DD-r2SCANH gives a neutral vacant hydrogen site (VH) in PbFCl-type CaHCl [P4/nmm] (48-atom supercell) a theoretical widest gap near the Fermi level of 3.305 eV, a theoretical gap between filled and empty levels of 2.921 eV, a net spin moment of the cell of 1 μB and a largest spin moment on one atom of 0.042 μB.

hybrid DFT (HSE06) gives lutetium replacing lanthanum (LuLa) in rhombohedral LaAlO3 (on 1 of 8 sublattice sites) a theoretical widest gap near the Fermi level of 5.758 eV and a theoretical gap between filled and empty levels of 5.758 eV. Measurements on undoped LaAlO3 (R-3c) find a band gap of 5.6 eV (single crystal, optical measurement).

HISS predicts that nitrogen replacing oxygen (NO) (next to 1 Pt and 2 Sn) in SnPtO4 [I41md] (on 1 of 16 sublattice sites) has a theoretical widest gap near the Fermi level of 3.668 eV, a theoretical gap between filled and empty levels of 3.668 eV, a net spin moment of the cell of 1 μB and a largest spin moment on one atom of 0.733 μB.

hybrid DFT (HSE06) gives S substituting for Se (site 2 of 2) in Ge3Se2Te [P3m1] (1 in 8) a theoretical widest gap near the Fermi level of 0.693 eV and a theoretical gap between filled and empty levels of 0.693 eV.

rVV10 gives skippenite (Bi2Se2Te) a theoretical widest gap near the Fermi level of 0.469 eV and a theoretical gap between filled and empty levels of 0.469 eV. In the lab, Bi2Se2Te (alloy, R-3m) shows a band gap of 0.25 eV (ARPES at 10-80 K).

SCAN+rVV10 gives cadmium replacing gallium (CdGa) (site 1 of 2) in In3Ga2AlN6 [R3] (on 1 of 4 sublattice sites) (remark: doubtful: the moment doesn't fit the electron count, so bands are partly filled on this k-mesh) a theoretical widest gap near the Fermi level of 0.816 eV and a theoretical gap between filled and empty levels of 0.000 eV.

DD-RSH-CAM+SOC gives Sr5Cu2O8 [I4/mmm] a theoretical widest gap near the Fermi level of 3.788 eV and a theoretical gap between filled and empty levels of 3.788 eV.

DFT (r2SCAN) predicts that Cs3Cd3SCl5Br3 [Cm] (far configuration) (remark: doubtful) has a theoretical widest gap near the Fermi level of 1.593 eV and a theoretical gap between filled and empty levels of 1.593 eV.

ωB97X gives selenium replacing oxygen (SeO) (site 2 of 2) in orthorhombic SrZrO3 [Pnma] (on 1 of 24 sublattice sites) a theoretical widest gap near the Fermi level of 9.160 eV and a theoretical gap between filled and empty levels of 9.160 eV.

hybrid DFT (HSE06) predicts that palladium replacing silicon (PdSi) (site 2 of 4) in SiO2 [P1] (on 1 of 8 sublattice sites) has a theoretical widest gap near the Fermi level of 2.920 eV and a theoretical gap between filled and empty levels of 2.343 eV. Experiment gives undoped SiO2 (amorphous, fused silica) a band gap of 9.0 eV (298 K).

evGW@r2SCAN predicts that cadmium replacing aluminum (CdAl) in CaTi2O4-type MgAl2O4 (on 1 of 20 sublattice sites) has a theoretical widest gap near the Fermi level of 5.336 eV and a theoretical gap between filled and empty levels of 2.585 eV.

hybrid DFT (HSE06) predicts that a neutral B-on-N antisite (next to 1 B) in GaAl6BN8 [F-43m] (32-atom cell) (remark: doubtful: the moment doesn't fit the electron count, so bands are partly filled on this k-mesh) has a theoretical widest gap near the Fermi level of 0.564 eV, a theoretical gap between filled and empty levels of 0.000 eV, a net spin moment of the cell of 1 μB and a largest spin moment on one atom of 0.309 μB.

hybrid DFT (HSE06) predicts that CdZnS2 [Pmm2] has a theoretical widest gap near the Fermi level of 2.314 eV and a theoretical gap between filled and empty levels of 2.314 eV.

DD-r2SCANH gives Al3PAsSb [C2221] a theoretical widest gap near the Fermi level of 1.949 eV and a theoretical gap between filled and empty levels of 1.949 eV.

hybrid DFT (HSE06) gives phosphorus replacing oxygen (PO) (site 2 of 2) in Y3ScO6 [R-3] (on 1 of 24 sublattice sites) a theoretical widest gap near the Fermi level of 2.593 eV, a theoretical gap between filled and empty levels of 1.565 eV, a net spin moment of the cell of 1 μB and a largest spin moment on one atom of 0.521 μB.

hybrid DFT (HSE06) gives a neutral Nb-on-Al antisite in AlNbO4 [P2/c] (48-atom cell) a theoretical widest gap near the Fermi level of 3.711 eV, a theoretical gap between filled and empty levels of 0.947 eV, a net spin moment of the cell of 2 μB and a largest spin moment on one atom of 0.703 μB.